How well do first-principles methods describe CsCl-type IrGa?

### Formation energy
| source | value | notes |
|---|---|---|
| BLYP | -0.26 eV/atom | calculated |
| DFT (PBEsol) | -0.409 eV/atom | calculated |
| RPBE | -0.357 eV/atom | calculated |
| optB88-vdW | -0.35 eV/atom | calculated |
| DFT-LDA | -0.409 eV/atom | calculated |
| SevenNet-0 (machine-learned potential) | -0.405 eV/atom | calculated |
| rSCAN | -0.465 eV/atom | calculated |
| r2SCAN meta-GGA | -0.431 eV/atom | calculated |
| PET-OMat-S (machine-learned potential) | -0.379 eV/atom | calculated |
| PET-MAD-S 1.6 (machine-learned potential) | -0.443 eV/atom | calculated |
| the RPA on formation and cohesion (on r2SCAN's orbitals) | -0.457 eV/atom | calculated |
| MS0 | -0.398 eV/atom | calculated |
| DFT (PBE) | -0.372 eV/atom | calculated |
| measured | -86.6 kJ/mol, or -0.4488 eV/atom | formation enthalpy, 298 K, direct synthesis calorimetry |
| measured | -86.6 kJ/mol, or -0.449 eV per atom | formation enthalpy, give or take 0.019, by direct synthesis calorimetry |

### Volume
| source | value | notes |
|---|---|---|
| SevenNet-0 (machine-learned potential) | 14.4 Å³/atom | calculated |
| r2SCAN meta-GGA | 13.87 Å³/atom | calculated |
| PW91 | 14.48 Å³/atom | calculated |
| PET-MAD-S 1.6 (machine-learned potential) | 13.82 Å³/atom | calculated |
| optB88-vdW | 14.31 Å³/atom | calculated |
| RPBE | 14.57 Å³/atom | calculated |
| MS0 | 13.53 Å³/atom | calculated |
| BLYP | 15.17 Å³/atom | calculated |
| DFT (PBEsol) | 13.79 Å³/atom | calculated |
| vdW-DF-cx | 14.13 Å³/atom | calculated |
| PET-OMat-S (machine-learned potential) | 14.3 Å³/atom | calculated |
| DFT (PBE) | 14.31 Å³/atom | calculated |
| DFT-LDA | 13.53 Å³/atom | calculated |
| r2SCAN+rVV10 | 13.78 Å³/atom | calculated |
| measured | 13.55 Å³/atom | diffraction |

### Lattice constant a
| source | value | notes |
|---|---|---|
| r2SCAN meta-GGA | 3.029 Å | calculated |
| DFT (PBE) | 3.059 Å | calculated |
| DFT (PBEsol) | 3.021 Å | calculated |
| measured | 3.004 Å | diffraction |